{"compound": "cesium lithium tungstate (CsLiWO4)", "space_group": "I-4", "method": "GW (G0W0 from r2SCAN)", "calculated bandgap energy [eV]": 6.9}
{"compound": "Ba2Fe2OSe2F2", "space_group": "I4/mmm", "method": "hybrid DFT (HSE06)", "remark": "doubtful", "calculated bandgap energy [eV]": 2.0}
{"compound": "Co2Al5", "space_group": "C2/m", "method": "HISS", "calculated bandgap energy [eV]": 0.0}
{"compound": "Ga2TeS2", "space_group": "I4_1md", "method": "hybrid DFT (HSE06)", "calculated bandgap energy [eV]": 3.1}
{"compound": "MgCd3SSe3", "space_group": "R3m", "system": "(0001) plane strained biaxially by +1%", "method": "DD-RSH-CAM", "calculated bandgap energy [eV]": 2.3}
{"compound": "wurtzite boron phosphide", "space_group": "P6_3mc", "system": "(11-20) plane strained biaxially by +1.5%", "method": "hybrid DFT (HSE06)", "calculated bandgap energy [eV]": 1.7, "experimental value": "unstrained BP (adamantine, F-43m): band gap 2.0 eV (300 K)"}
{"compound": "RbZn2BO3Cl2", "space_group": "R32", "system": "at 6 GPa", "method": "DD-RSH-CAM+SOC", "calculated bandgap energy [eV]": 7.9, "experimental value": "RbZn2BO3Cl2 (R32) at ambient pressure: optical gap 6.26 eV (UV absorption)"}
{"compound": "beta-gallium(II) sulfide", "space_group": "P6_3/mmc", "method": "rSCAN", "calculated bandgap energy [eV]": 2.1, "experimental value": "band gap 2.5 eV"}
{"compound": "Rb2VCl3F", "space_group": "Immm", "method": "DFT (r2SCAN)", "remark": "not the ground state", "calculated bandgap energy [eV]": 1.3}
{"compound": "Li2TlAsTe4", "space_group": "I-42m", "method": "DFT (r2SCAN)", "calculated bandgap energy [eV]": 0.3}
{"compound": "intermetallic NbRh4Al5", "space_group": "P4/mmm", "system": "at the lattice parameters of NbNi4Al5", "method": "hybrid DFT (HSE06)", "calculated bandgap energy [eV]": 0.0}
{"compound": "manganese thiochromite (MnCr2S4)", "space_group": "P-1", "method": "HSE12", "calculated bandgap energy [eV]": 2.1}
{"compound": "Ba2AsI", "space_group": "R-3m", "method": "SOGGA", "calculated bandgap energy [eV]": 1.0}
{"compound": "La2Mn2O3Te2", "space_group": "I4/mmm", "method": "PBEsol+DMFT", "calculated bandgap energy [eV]": 2.6}
{"compound": "strontium copper telluride SrCu2Te2", "space_group": "I4/mmm", "system": "uniaxial strain ε = +1.2% along [100]", "method": "MVS", "calculated bandgap energy [eV]": 1.0}
{"compound": "ordered Sn0.4Ge0.2Si0.4", "space_group": "R-3m", "method": "DFT (PBEsol)", "calculated bandgap energy [eV]": 0.0}
{"compound": "intermetallic HfNbRuZn", "space_group": "I4/mmm", "system": "sheared by +3.38% between the [001] and [110] axes", "method": "HISS", "calculated bandgap energy [eV]": 0.0}
{"compound": "zirconium titanium silicide ZrTi2Si6", "space_group": "C222", "method": "DFT (r2SCAN)", "calculated bandgap energy [eV]": 0.0}
{"compound": "Si7C", "space_group": "I-42m", "method": "r2SCAN0", "calculated bandgap energy [eV]": 1.7}
{"compound": "akimotoite (magnesium metasilicate)", "system": "+1.5% strain along [1-100], no Poisson relaxation", "method": "TASK", "calculated bandgap energy [eV]": 8.5, "experimental value": "unstrained MgSiO3 (enstatite, Pbca): band gap 8.8 eV (300 K, normal-incidence specular reflectance)"}
{"compound": "intermetallic Ti3Mo3IrAl", "space_group": "R3", "method": "TM", "calculated bandgap energy [eV]": 0.0}
{"compound": "Sc8Zr2MgZn", "space_group": "I4/mmm", "method": "HSEsol", "calculated bandgap energy [eV]": 0.0}
{"compound": "gallium tantalate (GaTaO4)", "space_group": "Cmmm", "method": "PBEsol0", "calculated bandgap energy [eV]": 4.2, "experimental value": "GaTaO4 (P2/c): band gap 4.61 eV (powder, diffuse reflectance)"}
{"compound": "SnCSi", "space_group": "Imm2", "method": "hybrid DFT (HSE06)", "calculated bandgap energy [eV]": 0.0}